[SevenNet-0 (machine-learned potential)] Y6Ni3PtAg6 (P-6): mean atomic volume = 21.1 Å^3/atom
[DFT-r2SCAN] monoclinic In3TiSn2O6 (C2/m, monoclinic): mean atomic volume = 15.2 Å^3/atom
[DFT-r2SCAN] monoclinic Al2O3 (C2/c, monoclinic): mean atomic volume = 11.6 Å^3/atom; vs experiment: Al2O3 (R-3c): volume = 8.50 Å³/atom (diffraction)
[DFT-HSE06] trigonal CsCaSbBr6 (P312, trigonal): mean atomic volume = 43.3 Å^3/atom
[DFT-r2SCAN] tetragonal YMoO4 (I4_1/amd, tetragonal): mean atomic volume = 14.3 Å^3/atom
[DFT-r2SCAN] orthorhombic ZrSnO4 (Pmma, orthorhombic): mean atomic volume = 12.5 Å^3/atom
[DFT-r2SCAN] triclinic Ru8Si3Ge9 (P1, triclinic): mean atomic volume = 14.9 Å^3/atom
[SevenNet-l3i5 (machine-learned potential)] monoclinic In2AlN2P (C2, monoclinic): mean atomic volume = 17.0 Å^3/atom
[PET-MAD-S 1.6 (machine-learned potential)] tetragonal ZrNb2N (P4/nmm, tetragonal): mean atomic volume = 15.3 Å^3/atom
[PET-OMat-S (machine-learned potential)] CsFe2Sb2 (I4/mmm) (remark: doubtful: the cells may differ in a second way, such as a distortion that only some of them made, so their differences needn't come from the stated change): mean atomic volume = 26.3 Å^3/atom; vs experiment: volume = 24.62 Å³/atom (diffraction)
[DFT-r2SCAN] rhombohedral RuIr3 (R-3m, rhombohedral): mean atomic volume = 14.1 Å^3/atom
[DFT-HSE06] chalcopyrite CdSiAs2 (I-42d, tetragonal): mean atomic volume = 23.9 Å^3/atom
[DFT-r2SCAN] monoclinic Mg2Cd4S2TeSe3 (C2, monoclinic): mean atomic volume = 22.3 Å^3/atom
[CHGNet 0.3.0 (machine-learned potential)] cubic GdHg (Pm-3m, cubic): mean atomic volume = 26.7 Å^3/atom; vs experiment: volume = 25.72 Å³/atom (diffraction)
[vdW-DF3-opt1] orthorhombic Zr3AlO (Cmcm, orthorhombic): mean atomic volume = 17.0 Å^3/atom
[DFT-r2SCAN] orthorhombic FeCoB (Ima2, orthorhombic): mean atomic volume = 8.9 Å^3/atom
[DFT-r2SCAN] cubic USi3 (Pm-3m, cubic): mean atomic volume = 16.1 Å^3/atom; vs experiment: volume = 16.44 Å³/atom (diffraction)
[MACE-MPA-0 (machine-learned potential)] cubic CsLi3Nb4S12 (Im-3, cubic): mean atomic volume = 20.7 Å^3/atom
[DFT-r2SCAN] trigonal Co2NiCu (P3m1, trigonal): mean atomic volume = 10.8 Å^3/atom
[DFT-PBEsol] tetragonal La5SiTe4 (I4/m, tetragonal): mean atomic volume = 32.0 Å^3/atom
[PET-OMat-S (machine-learned potential)] monoclinic KNaCd2BiSb (Cm, monoclinic): mean atomic volume = 32.0 Å^3/atom
[HISS] OsBiSe (P21/c): mean atomic volume = 20.7 Å^3/atom
[DFT-HSE06] In4AsPSb2 (I-4): mean atomic volume = 30.8 Å^3/atom
[DFT-r2SCAN] trigonal Pd2Ga2Al (P-3m1, trigonal): mean atomic volume = 16.0 Å^3/atom